First-principles data

With r²SCAN, we obtain for Al₇PAs₄Sb₂ (No. 160) a compression modulus of 70 GPa.

With PBEsol, we obtain for ZrAgPO₅ (No. 15) a conduction-band effective mass of 0.55 m_e.

Calculations on Sn2HgZnS4 (Cm) with TASK yield a computed lowest direct bandgap of 1.275 eV.

With DSH, we obtain for C₁₄H₂₄Ge₂ (No. 12) a computed bandgap of 7.7 eV.

With r²SCAN+D3(BJ), we obtain for SnIBr₂ (No. 12) a computed lowest direct bandgap of 2.388 eV.

As measured, NiCoFePd (alloy, Fm-3m) at ambient pressure has a saturation moment per atom of 1.453 μB (50 K, isothermal magnetization). Calculations on NiCoFePd (No. 47) (at a pressure of 3 GPa) with LAK (remark: doubtful: the run may have ended in a false, metastable or unconverged electronic or spin state) yield a total magnetic moment per atom of 0.6 μ_B/atom.

Calculations on PdNiLa₄N₄ (No. 65) with r²SCAN-L yield a density of electronic states g(E) within roughly 0.2 eV on either side of the Fermi level of 0.168 states/eV per atom.

With r²SCAN, we obtain for Sn2Pb2GeSTe4 (Imm2) (+0.5% biaxial strain in the (001) plane) a computed lowest direct bandgap of 0.857 eV.